DFT results

- Hf3InN [Pm-3m]: r2SCAN volume 17.5 Å³ per atom
- TaAu5 [Cmmm]: HSE06 volume 17.5 Å³ per atom
- KN3 [P4/mmm]: MS0 volume 17.5 Å³ per atom [experiment: KN3 (I4/mcm): volume 16.62 Å³/atom (diffraction)]
- OII-hafnium oxide, ε_biax = -2.4% in the (001) plane: HSE06 volume 9.6 Å³ per atom [experiment: unstrained HfO2 (P21/c): volume 11.53 Å³/atom (diffraction)]
- Sn2SiGeSe8 [P-1]: rVV10 (remark: doubtful: it relaxed to a cell whose proportions differ from the given one's by over 8%) volume 25.1 Å³ per atom
- Ga2S2Se [I41md]: PBEsol volume 24.4 Å³ per atom
- CMo2 [P-3m1], -1.5% biaxial strain in the (10-10) plane: r2SCAN volume 12.2 Å³ per atom
- NiAs-type PtSn [P63/mmc]: mBEEF volume 19.7 Å³ per atom [experiment: volume 19.81 Å³/atom (diffraction)]
- Cd3Zn3SeTe5 [P3m1], under 1.5 GPa: r²SCAN0 volume 29.7 Å³ per atom
- Au2CdI4 [I-42m]: BEEF-vdW volume 40.2 Å³ per atom
- VNi6Cd [P4/mmm]: HISS volume 11.5 Å³ per atom
- NbCu [P4/mmm]: vdW-DF3-opt2 volume 14.7 Å³ per atom
- Cd4ZnHgSe6 [P1]: PBEsol volume 27.2 Å³ per atom
- Cs2GaF5 [P4/mmm]: PET-MAD-S 1.6 (machine-learned potential) volume 21.3 Å³ per atom
- LaTiPt2Al [I-4m2]: r²SCAN-L volume 20.2 Å³ per atom
- silver aluminum telluride [Pmn21]: LDA volume 29.4 Å³ per atom [experiment: AgAlTe2 (I-42d): volume 29.31 Å³/atom (diffraction)]